Compound & Symmetry & Case & Method & Result & expt. \\
\hline
Ag₃Cs₃P₂ & R3̄m, #166 & - & r2SCAN & E_form -0.41 eV atom⁻¹ & - \\
C₂SY₂ & C2/m, #12 & - & r2SCAN+rVV10 & smallest principal plasma frequency ħω_p 2.74 eV; flat-surface absorptance averaged over the solar spectrum 45 %; plasmonic quality factor −ε1/ε2 at 633 nm 0.00; reflectance (633 nm) 44 %; visible light transmission (VLT) at 10 nm film thickness 67 %; difference in %R between polarizations (λ = 633 nm) 66 points & - \\
paraelectric ISSb & - & - & r2SCAN+D4 & average volume per atom 30.6 A^3/atom & volume 29.73 Å³/atom (diffraction) \\
ordered Sr₀.₅Ca₀.₅TiO₃ & Pbcm, #57 & - & at 0 K, the Pockels tensor & max. clamped EO coefficient rij 0.00 pm/V; maximum clamped EO figure of merit n³r/εr (εr in the field direction) 0.00 pm/V; constant-strain EO figure of merit n³r in the most favorable direction 0.0 pm/V & - \\
CuGaTe₄Zn₂ & I4̄, #82 & - & HSE06 & calculated minimum vertical gap between the valence and conduction bands 1.46 eV; D_calc 5.68 g cm⁻³ & - \\
Cs7AuC58 & P2/m & wavelength: 633, thickness: 10 & r2SCAN & a* (redness/greenness) 35; b* (yellowness/blueness) -1; C*ab 35; flat-surface absorptance averaged over the solar spectrum 60 %; visible light transmission (VLT) at 10 nm film thickness 93 %; hyperbolic bandwidth 1.21 eV & - \\
Br₆OSW & C2, #5 & - & HSE06 & calculated minimum vertical gap between the valence and conduction bands 1.18 eV & - \\
Ba₂FeO₆Ta & Fm3̄m, #225 & - & r2SCAN & hole effective mass in the heaviest direction 1.07 mₑ; vertical energy spacing from the valence band edge to the next band below 0.00 eV; smallest splitting between the lowest and next conduction bands near the conduction band minimum 0.00 eV; minimum energy spacing between the highest and second-highest valence bands near the band edge 0.00 eV & - \\
AuLi₂NaS₂ & Ibam, #72 & - & HSE06 & net magnetic moment μ 0.00 μB/atom & - \\
BaBi₂Pt₂ & P2₁/m, #11 & - & r2SCAN+rVV10 & D_calc 12.09 g cm⁻³; energy relative to competing phases -41 meV per atom; E_coh 4.60 eV atom⁻¹; density of states at the Fermi level 0.51 per eV per atom & - \\
CuS₂Ti & R3m, #160 & - & anisotropic Eliashberg theory in PBEsol & Tc obtained by solving the anisotropic Eliashberg equations 3.8 K & - \\
full-Heusler AlCrMn₂ & - & - & PBE & E_form -0.14 eV atom⁻¹ & - \\
BaSe₃Ti & P6₃/mmc, #194 & - & r2SCAN & net magnetic moment μ 0.00 μB/atom & - \\
Hg2P2Se6 & P-1 & - & r2SCAN & optical dielectric constant 7.53 & - \\
TlMoO3(IO3) & Pna21 & - & r2SCAN & average volume per atom 16.2 A^3/atom & - \\
B₆InK₅O₁₂ & C2, #5 & - & r2SCAN with independent particles and HSE06's gap, at long wavelengths & long-wavelength birefringence in the independent-particle approximation 0.091; n(0) (IPA) 1.64 & - \\
Cl₂Zn & R3, #146 & - & r2SCAN+rVV10 & average volume per atom 27.6 A^3/atom & Cl2Zn (P21/c): volume 25.10 Å³/atom (diffraction) \\
Ca₃NSb & P6₃/mmc, #194 & - & r2SCAN & electron DOS mass 0.80 mₑ; minimum directional electron effective mass 0.44 mₑ; electron effective mass in the heaviest direction 0.61 mₑ; vertical energy gap from the conduction band edge to the next band up 0.00 eV; hole density-of-states effective mass 0.31 mₑ; lowest hole effective mass in any crystal direction 0.21 mₑ & - \\
Cs₂O₃Sn₂ & P2₁, #4 & - & r2SCAN+rVV10 & net magnetic moment μ 0.00 μB/atom & - \\
GaMg₂Tl & Fm3̄m, #225 & - & PBEsol with the coupling to phonons & Sommerfeld constant γ 6.25 mJ/(mol K²) & - \\
CaLiNSn & I4mm, #107 & - & time-dependent r2SCAN & position of the main maximum of −Im(1/ε) in TD-DFT 14.2 eV & - \\
ordered Mg₀.₅Zn₀.₅Se₂C₂N₂ & P1̄, #2 & - & r2SCAN, of the electrons alone, at long wavelengths & optical refractive index 1.881; birefringence 0.362 & - \\
ZnAu2Br3Cl & Ima2 & - & r2SCAN+rVV10 & E_form -0.48 eV atom⁻¹ & - \\
C₂LiN₄Sc & C2/m, #12 & - & r2SCAN+D4 & net magnetic moment μ 0.00 μB/atom & - \\